First-principles data

wurtzite ZnO (space group P63mc), -1% biaxial strain in the (0001) plane
functional: GGA-PBEsol
volume: 12 Å³/atom
expt.: unstrained ZnO (P63mc): volume = 11.90 Å³/atom (293 K, diffraction)

TiMoC (space group P3m1)
functional: r²SCAN
density of states within about 0.2 eV of the Fermi level: 0.456 states/eV per atom
mean Fermi velocity: 2.036 10⁵ m/s
Drude plasma energy (mean over directions): 1.677 eV
Drude plasma energy (in the basal plane): 1.593 eV
Drude plasma energy (along c): 1.834 eV
resistivity times mean free path, ρλ (mean over directions): 34.85 10⁻¹⁶ Ω m²